Computed values

compound	space group	system	theory	remark	average volume per atom [Å³ per atom]	lab value
face-centered cubic elemental ruthenium	-	-	DFT (LDA)	-	13.2	Ru (P63/mmc): volume 13.55 Å³/atom (diffraction)
rhombohedral KLi6BiO6	No. 166	[1-100] axis strained uniaxially by +0.5%	DFT-PBE	-	11.1	unstrained KLi6BiO6 (R-3m): volume 10.65 Å³/atom (293 K, diffraction)
rhombohedral ordered W0.25Mo0.75	No. 166	-	DFT-PBE	-	15.8	-
tetragonal RuMoN	No. 129	-	MACE-MPA-0 (machine-learned potential)	doubtful: it relaxed to a cell whose proportions differ from the given one's by over 8%	11.5	-
rhombohedral WMoS3Se	No. 160	-1.5% (0001) biaxial strain	rev-vdW-DF2	-	18.1	-
orthorhombic In4PAs2Sb	No. 25	-	GFN1-xTB (tight binding)	-	29.0	-
AgIn	P4/mmm	-	PET-MAD-S 1.6 (machine-learned potential)	-	20.2	-
BaAl2ZrO6	R32	-	DFT-PBE	-	11.2	-
RuWO5	I4mm	-	DFT-PBEsol	-	16.8	-
monoclinic In2GaTlSb4	No. 6	-	DFT-PBEsol	-	33.5	-
Gd5CoTl3	P63/mcm	-	PBE+U	-	27.8	-
trigonal In2GaAlN4	No. 156	-	DFT-PBEsol	-	13.2	-
monoclinic ordered Ta0.5Nb0.5W	No. 10	-	DFT-PBE	-	17.0	-
orthorhombic KYSn2O6	No. 38	pressure: 5 GPa	DFT-r2SCAN	-	12.8	-
Fe2Pt3Ni3	Pmmm	-	EAM (force field)	-	12.2	-
ZrTi2NbSi8	Amm2	-	DFT-PBE	-	15.2	-
rhombohedral CdSnO3 (cadmium metastannate)	No. 155	-3% (0001) biaxial strain	PBE+D3(BJ)	-	13.0	-
Al3InN4	P-43m	-	DFT (LDA)	-	11.3	-
cubic Fe2CoNi	No. 225	pressure: 3 GPa	SevenNet-l3i5 (machine-learned potential)	-	10.6	-
InP (indium monophosphide)	-	-2% (001) biaxial strain	DFT-PBE	-	26.0	unstrained InP (F-43m): volume 25.27 Å³/atom (diffraction)
MgGeO2	Amm2	-	PET-OMat-S (machine-learned potential)	-	12.1	-
tetragonal MgGa2O4 (magnesium gallium oxide)	No. 139	-	DFT-PBEsol	-	10.6	-
γ-phosphorus(V) nitride	No. 44	+1.2% (001) biaxial strain	PET-OMat-S (machine-learned potential)	-	9.8	unstrained P3N5 (Imm2): volume 9.25 Å³/atom (diffraction)
orthorhombic In2Ga2SbP3	No. 35	-	MACE-MPA-0+D3(BJ) (machine-learned potential)	-	25.0	-